{"compound": "monoclinic Sc3GaAl4N8 (scandium gallium aluminum nitride)", "space_group": "Cm", "system": "+1% biaxial strain in the (010) plane", "method": "MS-B86bl", "orientationally averaged effective hole mass (harmonic average) [m0]": 1.238}
{"compound": "hexagonal Cu6Ga2BiSb (copper gallium bismuth antimonide)", "space_group": "P-6m2", "method": "PBEsol", "E_form [eV per atom]": 0.19}
{"compound": "monoclinic H8Co3P2O12", "space_group": "P21/c", "method": "PBEsol", "computed band gap [eV]": 0.21}
{"compound": "trigonal intermetallic Ta4IrRhAl6", "space_group": "P-3m1", "method": "PBEsol", "E_form [eV per atom]": -0.55}
{"compound": "Sn2SSe3", "space_group": "Cm", "method": "rVV10", "volume [A^3/atom]": 32.0}
{"compound": "monoclinic C2H6Zn", "space_group": "P21/c", "system": "at 2 GPa", "method": "SCAN+rVV10", "computed band gap [eV]": 4.56}
{"compound": "rhombohedral Ba2SrIn3Ge3H3", "space_group": "R3", "system": "on the lattice of Ba2SrIn3Sn3H3", "method": "MS1", "remark": "doubtful: the gap is so narrow that the bands may be crossed or inverted", "computed band gap [eV]": 0.07}
{"compound": "antiperovskite Ca3SnO", "method": "optB88-vdW", "E_form [eV per atom]": -1.90}
{"compound": "tetragonal ordered MgSe0.5S0.5", "space_group": "P-4m2", "system": "-3% uniaxial strain along [100]", "method": "SevenNet-l3i5 (machine-learned potential)", "strain energy Es [meV/atom]": 3.618, "σ (uniaxial, tension positive) [GPa]": -1.559}
{"compound": "orthorhombic HfRuGe (hafnium ruthenium germanide)", "space_group": "Pnma", "system": "+1% biaxial strain in the (100) plane", "method": "r²SCAN", "length of lattice vector a [Å]": 6.378, "lattice parameter b [Å]": 4.178, "unit-cell edge length c [Å]": 7.483, "theoretical density [g/cc]": 11.73, "average nearest-neighbor distance [Å]": 2.607, "shortest Ru nearest-neighbour distance [Å]": 2.491}
{"compound": "cubic Sr2MnReO6 (strontium manganese rhenium oxide)", "space_group": "Fm-3m", "method": "r²SCAN", "remark": "doubtful", "E_form [eV per atom]": -2.49}
{"compound": "AuBe5-type UNi5", "system": "+1% biaxial strain in the (001) plane", "method": "r2SCAN+SOC", "strain energy Es [meV/atom]": 2.124, "avg. in-plane stress (+ = tension) [GPa]": 2.700}
{"compound": "delta′-NbN", "space_group": "P63/mmc", "system": "+1.5% uniaxial strain along [11-20]", "method": "rev-vdW-DF2", "mean density of states in a window of roughly ±0.2 eV centred on EF [states/eV per atom]": 0.209, "average Fermi velocity [10⁵ m/s]": 4.444}
{"compound": "orthorhombic In2Ga2BAs5", "space_group": "Imm2", "system": "Imm2 order with 20% unlike pairs", "method": "PET-OMAD-S+D3(BJ) (machine-learned potential)", "energy per atom referenced to the I-4m2 atomic arrangement [meV/atom]": -2.347}
{"compound": "tetragonal Zn2TiO4 (zinc titanium oxide)", "space_group": "P4322", "system": "+0.75% biaxial strain in the (001) plane", "method": "PET-OMat-S (machine-learned potential)", "volume [A^3/atom]": 11.3, "experiment": "unstrained Zn2TiO4 (P4322): volume 10.81 Å³/atom (diffraction)"}
{"compound": "rhombohedral VHfCN", "space_group": "R3m", "method": "PBEsol", "minimum optical phonon frequency ω_min at the Γ point (imaginary modes negative) [cm⁻¹]": 160.9}